Simulation summary

| Crystal | Space group | System | measured | Theory | Mean atomic volume [Å³/atom] |
|---|---|---|---|---|---|
| Nb2SSe2Te | P3m1, no. 156 | biaxial ε∥ = +0.5%, (0001) plane | - | optB88-vdW | 23.7 |
| AlB2As3 | P-6m2, no. 187 | at 8 GPa | - | DFT-LDA | 15.3 |
| TiRuCN | Cm | - | - | GGA-PBEsol | 9.7 |
| Cu3Co3Fe2 | P-4m2, no. 115 | - | - | EAM (force field) | 11.6 |
| SnCsCl2Br | P4/mmm, no. 123 | biaxial ε∥ = +3%, (001) plane | - | SCAN | 37.9 |
| Ga3In4As7 | R3m, no. 160 | 43% unlike-species pairs, R3m ordering | - | GGA-PBE | 27.2 |
| InSc2YN4 | Pmm2, no. 25 | biaxial ε∥ = +2.4%, (001) plane | - | GGA-PBEsol | 12.9 |
| ordered NbW0.5Mo0.5 | Pmm2, no. 25 | biaxial ε∥ = +1%, (001) plane | - | MACE-MPA-0 (machine-learned potential) | 17.1 |
| TiSnO4 | F-43m, no. 216 | - | - | GGA-PBE | 27.2 |
| beta-anhydrous magnesium chloride | - | - | volume = 22.68 Å³/atom (diffraction) | DFT-LDA | 20.8 |
| Pb2NiNb2O8 | P21/m | - | - | PBE+U | 17.0 |
| Ti3HfCN3 | Amm2 | +1.5% biaxial strain in the (100) plane | - | GGA-PBE | 10.6 |